Simulation summary

[SCAN] NbTaTiC3 (P-3m1, no. 164), P-3m1 order with 33% unlike pairs (remark: doubtful: it includes the strain energy of another functional's geometry): ΔE relative to the P3m1 configuration = 0.486 meV atom⁻¹
[DFT-PBEsol] L12 Pd3Au (Pm-3m): ρ = 14.18 g/cm3, avg. NN distance r_NN = 2.775 Å, unit-cell parameter a = 3.925 Å, mean Pd-site bond distance (CN = 12) = 2.775 Å
[DFT-PBEsol] CoIr7Ti4 (C2/m, no. 12): cell volume per atom = 15 Å³/atom
[DFT-PBE] delta′-NbN (P63/mmc), -3% biaxial strain in the (11-20) plane, other dimensions held: DOS(E_F) = 0.189 states/eV per atom, mean carrier speed at the Fermi energy = 5.204 10⁵ m/s, strain energy = 50.36 meV atom⁻¹, direction-averaged in-plane stress σ_ip (positive for tension) = -26.52 GPa
[PBE+D3(BJ)] ReWS2Se2 (P3m1, no. 156): ρ = 8.940 g/cm3, avg. NN distance r_NN = 2.443 Å, unit-cell parameter a = 3.188 Å, lattice constant c = 12.50 Å, mean Re-site bond distance (CN = 6) = 2.472 Å
[PBE0@PBE] Janus SnSSe (P3m1), at 1.5 GPa: calculated energy gap = 1.9 eV [measured: SnSSe (alloy, P-3m1): band gap 1.59 eV (nanostructure, diffuse reflectance)]
[SCAN] TaVNbCN2 (Amm2), -3% biaxial strain in the (010) plane: calculated energy gap = 0.0 eV
[GFN1-xTB (tight binding)] SnSi5 (P31m, no. 157): bulk modulus B_0 = 80 GPa
[DFT-r2SCAN] TiPbN2 (P4/nmm, no. 129): cell volume per atom = 14 Å³/atom
[PET-OMAD-S (machine-learned potential)] PdWSi (Cm, no. 8) (remark: without LO-TO splitting): highest optical phonon frequency at Γ = 416 1/cm
[MACE-MPA-0 (machine-learned potential)] AgNb (P4/mmm, no. 123), on the lattice of NbRu: C11 = 207.5 GPa, C12 = 252.7 GPa, C13 = 271.5 GPa, C33 = 198.5 GPa, C44 = 152.3 GPa
[HSE06@PBE] Ruddlesden-Popper Ba2PbO4 (I4/mmm), +5.4% shear strain between [001] and [110]: calculated direct band gap = 2.809 eV
[DFT-PBEsol] GaScO3 (Cm): CBM effective mass = 0.41 m_e
[DFT (LDA)] Ag3Au (Cmmm, no. 65): density of electronic states g(E) within roughly 0.2 eV on either side of the Fermi level = 0.276 states/eV per atom, mean carrier speed at the Fermi energy = 12.07 10⁵ m/s
[MACE-MPA-0+D3(BJ) (machine-learned potential)] MgHg2ZnS4 (P3m1): formation energy from the elements = -0.7 eV/atom
[GW (G0W0@PBE)] HfPtSi (F-43m): calculated direct band gap = 2.433 eV
[DFT-r2SCAN] Zr2Hf2C3As (R-3m, no. 166): density of electronic states g(E) within roughly 0.2 eV on either side of the Fermi level = 0.176 states/eV per atom
[DFT (LDA)] spinel V3O4: density of electronic states g(E) within roughly 0.4 eV on either side of the Fermi level = 0.955 states/eV per atom, spin polarisation in the vicinity of the Fermi level = 23.28 %, maximum local spin moment = 1.257 μB
[r²SCAN+rVV10] MoWSe4 (P-6m2, no. 187): cell volume per atom = 21 Å³/atom
[DFT-HSE06] VTiW2O8 (Immm, no. 71), +2.4% biaxial strain in the (001) plane, other dimensions held (remark: not the ground state): calculated energy gap = 0.0 eV
[DFT (LDA)] GeSi7 (P-43m, no. 215) (remark: without LO-TO splitting): highest optical phonon frequency at Γ = 501 1/cm
[LAK] BaNi2GeSi (I4mm): density of electronic states g(E) within roughly 0.2 eV on either side of the Fermi level = 0.526 states/eV per atom
[r²SCAN+D3(BJ)] In4TeSe2S (P3m1, no. 156): CBM effective mass = 0.11 m_e
[DFT-HSE06] Au3RbPI (P3m1, no. 156), +3% shear strain between [11-20] and [0001]: calculated direct band gap = 1.055 eV